With PBEsol, we obtain for Zn substituting for Al in MgInAlO4 in Imma (1 in 4) a cell length a of 5.966 Å, a b-axis length of 6.164 Å, a unit-cell edge length c of 8.609 Å, an average distance from the dopant site to its 6 nearest neighbors of 2.097 Å and a volume change per atom of 1.452 %.

Calculations on a neutral Ti-on-Al antisite defect (TiAl) in TiAlC$_2$ in #166 (28-atom cell) with PBE yield a D(E) averaged from about 0.4 eV below to about 0.4 eV above E$_F$ of 0.406 states/eV per atom.

Calculations on Mg2Zn3CdO6 in Cm with SevenNet-l3i5 (machine-learned potential) yield a cell volume per atom of 13 Å3/atom.

With MACE-MPA-0 (machine-learned potential), we obtain for GeSb$_2$Se$_2$Te$_2$ in #166 a G$_{VRH}$ of 11.37 GPa, a Young's modulus (Voigt–Reuss–Hill average) of 31.40 GPa, an elastic tensor component C$_{11}$ of 63.98 GPa, an elastic tensor component C$_{12}$ of 30.57 GPa, an elastic tensor component C$_{13}$ of 37.92 GPa and an elastic tensor component C$_{33}$ of 56.00 GPa.

Calculations on NaLiNb2O6 in R3 with PBEsol yield a maximum zone-centre vibrational frequency of the computational cell of 893.2 cm⁻¹ and a mixing enthalpy with respect to R3c LiNbO$_3$ and R3c NaNbO$_3$ of 16.66 meV atom⁻¹.

With PBEsol, we obtain for a Nb dopant on a Zr site (NbZr) in ZrSiC$_2$ in #160 (1 in 7) a ΔE$_{sub}$ of 0.3 eV.

Calculations on the (100) facet of LiAg$_2$Br$_3$ in #65 (8.4 Å film) with PBEsol yield a mean nearest-neighbour distance of 2.757 Å, an extent of the slab's atomic coordinates along the surface normal of 5.992 Å and a minimum distance between any two atoms of 2.593 Å.

Calculations on the (100) surface of In3PAsSb in Imm2 (8.6 Å film) with AM05 yield an ionization potential of 4.6 eV.

With PBEsol, we obtain for ordered Sn$_{0.5}$Ge$_{0.5}$ in #166 a cell volume per atom of 29 Å3/atom.

Calculations on an As dopant on a Te site (AsTe) (next to 3 W) in WTiTe$_4$ in #187 (1 in 16) with rev-vdW-DF2 yield a D(E) averaged from about 0.4 eV below to about 0.4 eV above E$_F$ of 0.565 states/eV per atom.

With WC, we obtain for the (110) facet of zinc-blende Si$_{0.5}$Ge$_{0.5}$ in #216 (9.8 Å film, hydrogen-capped) a calculated minimum direct energy gap of 0.971 eV.

With LDA, we obtain for rock-salt HfN in #225 a cell volume per atom of 11 Å3/atom. In experiments on it, the volume is 11.53 Å³/atom (diffraction).

Calculations on YLuO$_3$ in #156 with PBEsol yield a cell volume per atom of 13 Å3/atom.

Calculations on Zn2SeTe in P3m1 with PW91 yield an electron effective mass m* of 0.08 m₀.

Calculations on TiMo3N4 in P-3m1 (under +2% of biaxial strain in the (0001) plane) with PBEsol+SOC yield a D(E) averaged from about 0.4 eV below to about 0.4 eV above E$_F$ of 0.409 states/eV per atom.

Calculations on Pd substituting for Co in Fe3Co in P4/mmm (25% Pd) with rev-vdW-DF2 yield a D(E) averaged from about 0.4 eV below to about 0.4 eV above E$_F$ of 0.783 states/eV per atom, an electron spin polarization in an energy window around E$_F$ of -23.92 %, a net μ$_{spin}$ per cell of 36.18 μ_B and a largest single-site spin moment (m$_{max}$) of 2.621 μ_B.